Simulation summary

tetragonal MgHgGePbP4 in I-4 was studied in PBEsol, where its cell volume per atom equals 24 A^3/atom.
orthorhombic Zn3BeSe2S2 in Cmm2 was studied in AM05+U, where its cell volume per atom equals 19 A^3/atom.
Within N12, orthorhombic Ga2NbTa3 in Amm2 is found to have a cell volume per atom of 17 A^3/atom.
When ZrAl3 (I4/mmm) is measured, the volume is 17.28 Å³/atom (diffraction). Within PET-OMat-S (machine-learned potential), D023 zirconium trialuminide in I4/mmm is found to have a cell volume per atom of 17 A^3/atom.
Within r2SCAN, tetragonal Rh2BaGeP in I4mm is found to have a cell volume per atom of 21 A^3/atom.
rhombohedral MgLiH3 in R-3 was studied in PET-OMat-S+D3(BJ) (machine-learned potential), where its cell volume per atom equals 9 A^3/atom.
Mg3CdGe2 in Pn-3m was studied in r2SCAN, where its cell volume per atom equals 22 A^3/atom.
Within HSE06, orthorhombic In2ZnSe2S2 in Cmm2 is found to have a cell volume per atom of 26 A^3/atom.
Within PBEsol, Y2ScRh3 in Cmmm is found to have a cell volume per atom of 18 A^3/atom.
tetragonal ZrTiHf2O8 in I-4 was studied in r2SCAN, where its cell volume per atom equals 11 A^3/atom.
Within MACE-MPA-0 (machine-learned potential), Hf2CrIr in P4/mmm is found to have a cell volume per atom of 17 A^3/atom.
rhombohedral Al2Ga4P3Sb2As in R3 was studied in PET-OMat-S (machine-learned potential), where its cell volume per atom equals 24 A^3/atom.
Within MACE-MPA-0 (machine-learned potential), tetragonal SnGa2Cr12 in I4/m is found to have a cell volume per atom of 13 A^3/atom.
monoclinic V2W2S5Te3 in Pm was studied in r2SCAN+D3(BJ), where its cell volume per atom equals 21 A^3/atom.
triclinic Cd2ZnMg3S4Se2 in P1 was studied in HSE06, where its cell volume per atom equals 24 A^3/atom.
monoclinic SnCu4Be2GeS8 in C2 was studied in r2SCAN, where its cell volume per atom equals 18 A^3/atom.
Within PBEsol, orthorhombic Tl3ClBr2 in Immm is found to have a cell volume per atom of 34 A^3/atom.
As measured, Nb3Se4 (P63/m) has a volume of 21.48 Å³/atom (diffraction). hexagonal Nb3Se4 in P6_3/m was studied in PBEsol, where its cell volume per atom equals 21 A^3/atom.
Within PBEsol, trigonal NiCo2VSi5 in P3m1 is found to have a cell volume per atom of 13 A^3/atom.
tetragonal Li4Cu in I4/m was studied in r2SCAN+SOC, where its cell volume per atom equals 16 A^3/atom.
Within r2SCAN, BaPtTeO6 in P312 is found to have a cell volume per atom of 15 A^3/atom.
Within optB86b-vdW, monoclinic InAlPt3Pd3 in C2/m is found to have a cell volume per atom of 15 A^3/atom.
orthorhombic PdRh5Y6 in Cmmm was studied in r2SCAN, where its cell volume per atom equals 20 A^3/atom.
Within r2SCAN+rVV10, tetragonal Ga4InAs5 in I-4m2 is found to have a cell volume per atom of 24 A^3/atom.